Compound  Space group  Case  Method  Result  experiment
N  C2/c, monoclinic  under uniaxial strain of +2% in the [001] direction  TASK  computed smallest direct gap 8.710 eV  N2 (Pa-3): optical gap = 8.5 eV (film, 6 K, VUV absorption)
SrYNO  P4/mmm, tetragonal  -  TM  computed electronic band gap 0.60 eV  -